{"compound": "HgCd2SSe2", "space_group": "P3m1", "method": "PBEsol", "formation enthalpy [eV/atom]": -0.5}
{"compound": "Zn2SnGeP4", "space_group": "I-4", "method": "r2SCAN", "formation enthalpy [eV/atom]": -0.3}
{"compound": "In2PSb", "space_group": "Pmc21", "method": "PBEsol", "formation enthalpy [eV/atom]": -0.1}
{"compound": "TiSi2C3", "space_group": "Imm2", "method": "SevenNet-0 (machine-learned potential)", "formation enthalpy [eV/atom]": -0.3}
{"compound": "Al2BP3", "space_group": "Imm2", "method": "MACE-MPA-0+D3(BJ) (machine-learned potential)", "formation enthalpy [eV/atom]": -0.4}
{"compound": "A15 V3Sb", "method": "GAM", "formation enthalpy [eV/atom]": -0.3}
{"compound": "PbHg4S5", "space_group": "Imm2", "method": "MACE-MPA-0 (machine-learned potential)", "formation enthalpy [eV/atom]": -0.2}
{"compound": "IrAg7", "space_group": "Fm-3m", "method": "HSE06", "formation enthalpy [eV/atom]": 0.2}
{"compound": "Mg3Pt2ZnGa3", "space_group": "P-62m", "method": "GAM", "formation enthalpy [eV/atom]": -0.4}
{"compound": "RbIrS2", "space_group": "R-3m", "method": "PET-OMAD-S (machine-learned potential)", "formation enthalpy [eV/atom]": -0.8}
{"compound": "Ti2NbMoN2", "space_group": "Imm2", "method": "r2SCAN", "formation enthalpy [eV/atom]": -1.0}
{"compound": "Sc2IrAg", "space_group": "Fm-3m", "method": "SCAN+rVV10", "formation enthalpy [eV/atom]": -0.8}
{"compound": "ordered Hf0.5Zr1.5P", "space_group": "I4mm", "method": "MACE-MPA-0 (machine-learned potential)", "formation enthalpy [eV/atom]": -1.0}
{"compound": "IrAgCu6", "space_group": "P4/mmm", "method": "WC", "remark": "doubtful: it includes the strain energy of another functional's geometry", "formation enthalpy [eV/atom]": 0.1}
{"compound": "Sc4PtIr3", "space_group": "I4/mmm", "method": "r2SCAN", "formation enthalpy [eV/atom]": -1.2}
{"compound": "CaAg2", "space_group": "Imma", "experiment": "formation enthalpy = -72.31 kJ/mol, or -0.2498 eV/atom (KHg2 type, solution calorimetry)", "method": "optB88-vdW", "remark": "doubtful: it includes the strain energy of another functional's geometry", "formation enthalpy [eV/atom]": -0.4}
{"compound": "cubic Cs2AgTlCl6", "method": "SevenNet-l3i5+D3(BJ) (machine-learned potential)", "formation enthalpy [eV/atom]": -1.4}
{"compound": "Ba2ScAsS3O3", "space_group": "Fmm2", "method": "SCAN", "remark": "doubtful: it includes the strain energy of another functional's geometry", "formation enthalpy [eV/atom]": -2.0}
{"compound": "Ru2RhNi", "space_group": "P2/m", "method": "SevenNet-l3i5 (machine-learned potential)", "formation enthalpy [eV/atom]": 0.1}
{"compound": "K2AlH5", "space_group": "P4/mmm", "method": "r2SCAN+D3(BJ)", "formation enthalpy [eV/atom]": -0.3}
{"compound": "BiInO3", "space_group": "Cm", "method": "PBEsol", "formation enthalpy [eV/atom]": -1.4}
{"compound": "ordered YSn0.25Ge0.75", "space_group": "Cm", "method": "PBEsol", "formation enthalpy [eV/atom]": -0.9}
{"compound": "CaCuMgSi2", "space_group": "I-4m2", "method": "HSE06", "formation enthalpy [eV/atom]": -0.3}
{"compound": "ordered Hf0.25Ti0.75C", "space_group": "Pm-3m", "method": "LDA", "formation enthalpy [eV/atom]": -0.9}
{"compound": "ordered SnSe0.75S0.25", "space_group": "Cm", "method": "LAK", "remark": "doubtful: it includes the strain energy of another functional's geometry", "formation enthalpy [eV/atom]": -0.4}
{"compound": "Al3P2As", "space_group": "I-4m2", "method": "LDA", "remark": "doubtful: it includes the strain energy of another functional's geometry", "formation enthalpy [eV/atom]": -0.6}
{"compound": "Mg3Hg3Se5Te", "space_group": "P3m1", "method": "LDA", "formation enthalpy [eV/atom]": -0.6}
{"compound": "BaCu2", "space_group": "Fd-3m", "method": "LDA", "formation enthalpy [eV/atom]": 0.1}
{"compound": "Ga6Sb3SeS2", "space_group": "C2/m", "method": "PBEsol", "formation enthalpy [eV/atom]": -0.2}
{"compound": "MgZn4S4Te", "space_group": "R3m", "method": "HSE06", "remark": "doubtful: it includes the strain energy of another functional's geometry", "formation enthalpy [eV/atom]": -0.9}
{"compound": "Ga3Al2P3N2", "space_group": "R3m", "method": "PET-OMAD-S (machine-learned potential)", "formation enthalpy [eV/atom]": -0.4}
{"compound": "ScIn5N6", "space_group": "P-4m2", "method": "LDA", "remark": "doubtful: it includes the strain energy of another functional's geometry", "formation enthalpy [eV/atom]": -0.6}